Task: estimate the PET-OMat-S (machine-learned potential) result for Zr at the Hf position (ZrHf) in NbHfC2 [Pmmm] (biaxially strained by +0.8% in the (100) plane ({110} in cubic notation), substituted fraction 1/8).
Answer: substitution energy 0.18 eV

Task: estimate the GGA-PBE result for MoW5CoIr [Pmm2].
Answer: mean distance from W to its 14 nearest neighbours 2.888 Å

Q: What does LAK give for Ti3NbO8 [Pmm2]?
A: The density of states within about 0.4 eV of the Fermi level is 0.332 states/eV per atom.

Task: estimate the DFT-LDA result for the (100) surface of SnGe [Pmma] (8.6 Å film, hydrogen-capped).
Answer: calculated smallest direct gap 0.739 eV

Q: What does PET-OMat-S (machine-learned potential) give for Ba4Zn2AsPBi2 [Cm]?
A: The energy of formation is -0.79 eV/atom.

Task: estimate the DFT-LDA result for a neutral Te antisite on the Se site (TeSe) (site 3 of 5) in a sheet of ZrHf2Se5Te (27-atom cell, chemical potentials of the pure elements) (remark: doubtful: it includes the strain energy of another functional's geometry).
Answer: defect formation energy 0.83 eV

Q: What does HSE give for a sheet of As2Se3 [C2/m] (2 layers) (remark: doubtful: the k-points may have missed a band edge, or a crossing of bands)?
A: The ionization energy is 5.56 eV.

Q: What does DFT-LDA give for CdZnSSe [R3m]?
A: The lattice constant a is 4.008 Å and the lattice constant c is 19.69 Å.

Q: What does GGA-PBE give for BaAlGe [P-6m2]?
A: The volume is 28.9 Å³/atom.

Q: What does HSEsol give for a nanosheet of CdI2-type manganese diiodide (3 monolayers) (remark: not the ground state)?
A: The net moment is 1.67 μB/atom.

Q: What does GGA-PBEsol give for PbSn3Se4 [Pm-3m]?
A: The density is 6.829 g/cm³, the mean distance to the nearest neighbour is 2.990 Å, the lattice constant a is 5.980 Å, the mean distance from Pb to its 6 nearest neighbours is 2.990 Å and the mean distance from Sn to its 6 nearest neighbours is 2.990 Å.

Task: estimate the GGA-PBEsol result for the ordered MgCl1.5Br0.5 (11-20) surface [P-6m2] (10.8-Å-thick slab).
Answer: surface energy 0.07 J/m2

Task: estimate the PET-MAD-S 1.6 (machine-learned potential) result for Cr2CO [P-6m2].
Answer: bulk modulus 289 GPa

Q: What does PBE+D3(BJ) give for a nanosheet of BiSbSeTe2 [C2/m] (1 ML)?
A: The ionization energy is 5.10 eV.

Task: estimate the GGA-PBE result for NbY2LaO7 [Cmcm].
Answer: density 5.681 g/cm³, mean distance to the nearest neighbour 2.108 Å, lattice constant a 10.69 Å, lattice constant b 7.479 Å, lattice constant c 7.631 Å and mean distance from La to its 4 nearest neighbours 2.434 Å

Task: estimate the PBEsol+D3(BJ) result for ordered BiSI0.5Cl0.5 [Pmn21] (remark: doubtful: it includes the strain energy of another functional's geometry).
Answer: energy of mixing from BiSCl and BiSI in the Pnma structure 7.012 meV/atom

Q: What does DFT-LDA give for Nb2S5 [Pmmn]?
A: The lattice constant a is 4.570 Å, the lattice constant b is 15.01 Å, the lattice constant c is 4.977 Å, the density is 3.366 g/cm³, the mean distance to the nearest neighbour is 2.249 Å and the shortest distance between two atoms is 2.142 Å.

Q: What does DFT-LDA give for Sb at the Ti position (SbTi) in a sheet of titanium(IV) sulfide (TiS2) (1 out of 12) (remark: doubtful)?
A: The substitution energy is 4.07 eV.

Q: What does r²SCAN give for In substituting for Pd in kotulskite (PdTe) [P63/mmc] (1 in 16)?
A: The density of states within about 0.4 eV of the Fermi level is 0.512 states/eV per atom.

Task: estimate the GGA-PBEsol result for a neutral Sn antisite on the Se site (SnSe) in NaCl-type tin(II) selenide (supercell of 32 atoms, under tin-rich conditions) (remark: doubtful: it includes the strain energy of another functional's geometry).
Answer: defect formation energy 0.68 eV

Q: What does r²SCAN give for the (110) surface of Ti2GaAl [Pmmm] (4.6 Å film)?
A: The density of states within about 0.2 eV of the Fermi level is 1.398 states/eV per atom.

Q: What does GGA-PBE give for a (110)-oriented slab of barium chloride (BaCl2) (approximately 10 Å thick, with Sr on the outermost Ba sites)?
A: The electron affinity is 1.83 eV.

Task: estimate the DFT-LDA result for Mo2Nb3TiC3 [P3m1].
Answer: density of states within about 0.4 eV of the Fermi level 0.543 states/eV per atom

Task: estimate the r²SCAN result for Ta at the Nb position (TaNb) in MoNbC2 [P-3m1] (doped with 25% tantalum).
Answer: density of states within about 0.4 eV of the Fermi level 0.593 states/eV per atom

Q: What does rev-vdW-DF2 give for the CGeSi4 (010) surface [Imm2] (7.2-Å-thick slab)?
A: The density of states within about 0.2 eV of the Fermi level is 0.221 states/eV per atom.

Q: What does PET-MAD-S 1.6 (machine-learned potential) give for the (11-20) surface of WMoC2 [P-6m2] (8.7 Å film)?
A: The surface energy is 3.71 J/m2.

Task: estimate the PET-MAD-S 1.6+D3(BJ) (machine-learned potential) result for Cd3Br2Cl4 [P-1].
Answer: bulk modulus 22 GPa

Task: estimate the DFT-LDA result for a sheet of Hg2SiO4 [Fddd] (1 layer).
Answer: ionization energy 6.80 eV

Experiment gives bulk SrCl2 (Fm-3m) a band gap of 7.5 eV (Cl K and L2).
Q: What does SCAN give for the (110) surface of fluorite-type SrCl2 [Fm-3m] (12.2 Å film)?
A: The calculated band gap is 5.26 eV.

Task: estimate the revTPSS result for Pb at the In position (PbIn) in ordered In0.5Al0.5N [I-42d] (+1.2% biaxial strain in the (001) plane (indexed on the ordered cell), 1 in 8) (remark: doubtful).
Answer: net spin moment of the cell 0.111 μB and largest spin moment on one atom 0.015 μB

Task: estimate the GGA-PBE result for ordered Rb0.5K0.5Br0.5I0.5 [P4/mmm].
Answer: lattice constant a 4.995 Å and lattice constant c 7.186 Å

Task: estimate the DFT-LDA result for a neutral B interstitial (B_i) in wurtzite boron nitride (48-site supercell).
Answer: net spin moment of the cell 1 μB and largest spin moment on one atom 0.494 μB